Simulation summary

## Ba2ZrTiS6 (space group P-3m1), -3.6% biaxial strain in the (11-20) plane
PET-OMat-S (machine-learned potential) results
average volume per atom: 23.7 Å³/atom

## WN (space group P63/mmc)
r2SCAN results
D(E) averaged from about 0.2 eV below to about 0.2 eV above EF: 0.379 states/eV per atom

## Hf1 Se4 Zr1 (space group #123)
PBE results
average volume per atom: 23.7 Å³/atom

## ZrSe2, sheet, -1.2% uniaxial strain along a shortest lattice vector
MACE-MPA-0 (machine-learned potential) results
energy relative to the unstrained structure: 1.180 meV atom⁻¹
uniaxial stress (tension positive): -0.750 N/m

## 6H-SiC (space group P63mc), started as P63mc
Tersoff (force field) results
average volume per atom: 10.1 Å³/atom
experiment: volume 10.36 Å³/atom (6-layer polytype, diffraction)

## orthorhombic tridymite (silica) (space group #20), -2% uniaxial strain along [001]
non-SCC DFTB (tight binding) results
energy relative to the unstrained structure: 0.717 meV atom⁻¹
σ (uniaxial, tension positive): -0.894 GPa

## Ga1 N2 Y1 (space group #156)
r2SCAN+rVV10 results
electron effective mass m*: 0.15 mₑ

## Al2 Ga1 N6 Sc3 (space group #156)
optB88-vdW results
remark: doubtful: it includes the strain energy of another functional's geometry
formation energy from the elements: -1.55 eV atom⁻¹

## Mg6 O7 Zn1 (space group #166), -1% uniaxial strain along [11-20]
MACE-MPA-0 (machine-learned potential) results
energy relative to the unstrained structure: 0.824 meV atom⁻¹
σ (uniaxial, tension positive): -2.731 GPa

## TiWN2 (space group R-3m)
r2SCAN+rVV10 results
D(E) averaged from about 0.2 eV below to about 0.2 eV above EF: 0.500 states/eV per atom
mean magnitude of the group velocity on the Fermi surface: 6.162 10⁵ m/s

## gallium arsenide
B3LYP results
calculated lowest direct bandgap: 1.462 eV
experiment: band gap 1.42 eV (300 K, bulk)

## calcium orthostannate (space group #55)
PBE results
calculated lowest direct bandgap: 2.723 eV
experiment: band gap 5.05 eV

## Cd2 Se1 Te1 (space group #160), -1% biaxial strain in the (0001) plane
HSE06@PBE results
calculated lowest direct bandgap: 0.771 eV

## Bi2 Sn1 Te4, ultrathin sheet
r2SCAN results
electron affinity χ: 4.22 eV

## Al4 As3 Sb1 (space group #160), at 8 GPa
PBEsol results
harmonic average of the effective mass of holes over crystal directions: 0.268 mₑ

## Bi2 Pb1 Se4, ultrathin sheet, +1% uniaxial strain in its plane, at right angles to a shortest lattice vector
WC results
electron affinity χ: 5.15 eV